First-principles data

Ca2Ni2O5 (P4/mmm) ((110)-plane biaxial strain: +2.4%) was studied in r²SCAN, where its volume equals 11.4 Å³ per atom.

LiInC (P63/mmc) was studied in r²SCAN, where its formation energy equals 0.59 eV per atom.

CuCdF5 (C2/m) was studied in MS1, where its density of states within about 0.2 eV of the Fermi level equals 0.117 states/eV per atom, its spin polarisation near the Fermi level equals 13.76 % and its largest spin moment on one atom equals 1.203 μB.

Within vdW-DF-C09, Rh2NiSe6 (C2/m) is found to have a calculated band gap of 0.00 eV.

Within PBEsol, YScInN3 (Imm2) (uniaxial strain ∥ [001]: -0.75%) is found to have a lattice constant a of 3.313 Å, a lattice constant b of 4.707 Å, a lattice constant c of 9.749 Å, a density of 6.350 g/cm³, a mean distance to the nearest neighbour of 2.280 Å and a shortest distance from Sc to its first shell of neighbours of 2.241 Å.

Within SevenNet-l3i5 (machine-learned potential), ScPt6Cd (P4/mmm) (constrained to the ScPt6Zn lattice) is found to have a shear modulus (Hill average) of 74.97 GPa, a Young's modulus (Hill average) of 203.5 GPa, an elastic constant C11 of 307.5 GPa, an elastic constant C12 of 204.9 GPa, an elastic constant C13 of 201.6 GPa and an elastic constant C33 of 303.6 GPa.

Within PBEsol, TaCoSi (P4/nmm) is found to have a density of states within about 0.4 eV of the Fermi level of 0.649 states/eV per atom and an energy relative to the F-43m order of 534.9 meV/atom.

Ca4Pd3PtZn2 (C2) was studied in r²SCAN, where its formation energy equals -0.77 eV per atom.

ordered In0.5Sc0.5N (Pmc21) was studied in TPSS, where its volume equals 15.2 Å³ per atom.

ordered Ga0.2Al0.8N (I4/m) ([100] axis strained by -4.5%, remaining dimensions unchanged) was studied in PET-MAD-S 1.6 (machine-learned potential), where its energy relative to the unstrained cell equals 28.22 meV/atom and its uniaxial stress, positive in tension equals -25.50 GPa.

Li2Ge2Se3 (C2/m) was studied in HSE06, where its calculated smallest direct gap equals 1.517 eV.

Within PBEsol, MnFe5Cd4 (P4/mmm) (remark: doubtful) is found to have a net magnetic moment of 1.17 μB per atom.

KTi2NbO6 (C2/m) was studied in PBEsol, where its volume equals 12.7 Å³ per atom.

Within HSE06, Ni5Co2Sn (I4/mmm) (at a pressure of 2.5 GPa) is found to have a density of states within about 0.2 eV of the Fermi level of 0.365 states/eV per atom, a spin polarisation near the Fermi level of -35.60 % and a largest spin moment on one atom of 2.256 μB.

Within MS1, wurtzite BeO (P63mc) is found to have a volume of 6.9 Å³ per atom. In the lab, it shows a volume of 6.90 Å³/atom (diffraction).

Within PBEsol, a two-dimensional crystal of ZrSnSe4 (under an in-plane biaxial strain of +1%) is found to have a work function of 5.94 eV.